crystal  symmetry  case  method  volume per atom [A^3/atom]  experiment
1T-palladium diselenide  -  -  SCAN+rVV10  20  PdSe2 (Pbca): volume = 21.20 Å³/atom (diffraction)
MgLiTe2  Amm2  -  HSE06  28  -
rhombohedral LiKCsSb  No. 160  -  SCAN+rVV10  40  -
tetragonal NiPd₂  No. 139  -  HSE06  14  -
tetragonal Ti₂SiSb₃  No. 115  -  MS2  19  -
InGaSe2  P3m1  at 2 GPa  PET-MAD-S 1.6+D3(BJ) (machine-learned potential)  25  -
monoclinic CdMgPd₄Pt₄  No. 12  -  r2SCAN  16  -
Sc2GeO  P63/mmc  -  LDA  14  -
monoclinic Be₂Si₂P₃Bi  No. 5  -  PBEsol  19  -
tetragonal Sr₄Sb₂O  No. 107  +2.4% equibiaxial strain in (001)  TM  31  -
SrPt3Ga2  P6/mmm  -  LDA  18  -
tetragonal AgRbBr₂  No. 129  -  PBEsol+D3(BJ)  31  -
rhombohedral Ag₂LaAl  No. 166  -  PET-OMAD-S (machine-learned potential)  22  -
tetragonal Ga₂CuPd  No. 123  -  PBEsol  14  -
tetragonal Ru₂CaSrGe₂  No. 99  -  AM05  22  -
monoclinic Na₅HBr₃F  No. 8  -  PBEsol  21  -
NaO2F2  C2/m  -  r2SCAN+rVV10  12  -
monoclinic AlGa₂B₃N₂P₄  No. 8  -0.75% equibiaxial strain in (001)  HSE06  13  -
monoclinic NbTaSnO₆  No. 8  +0.5% equibiaxial strain in (001)  SevenNet-l3i5 (machine-learned potential)  15  -
tetragonal RuNbTa  No. 107  -  mBEEF  16  -
tetragonal Ba₄Se₃Te  No. 139  -0.5% strain applied along the [110] axis  PET-MAD-S 1.6+D3(BJ) (machine-learned potential)  38  -
tetragonal Ga₄P₂AsSb  No. 115  -  GFN1-xTB (tight binding)  24  -
Ba2AgSi  R3m  -  LDA  36  -
rhombohedral HgMgS₂  No. 160  pressurized to 2 GPa  r2SCAN  24  -
orthorhombic CdSiPBi  No. 24  -  LDA  26  -
orthorhombic Ga₃InSb₃As  No. 25  -  PBEsol  28  -
HfNi6Sn  P-6m2  -  PBEsol  12  -
orthorhombic InRh₃Mg₂  No. 65  -1.5% strain applied along the [100] axis  PBEsol  15  -
trigonal Al₂WTi₃  No. 164  -  MS-PBEl  16  -
orthorhombic MoW₂VSi₈  No. 47  -  r2SCAN  13  -
WPt2Se4Te2  C2/m  -  r2SCAN+rVV10  23  -
tetragonal Rb₂N₃I  No. 127  -  PBEsol  26  -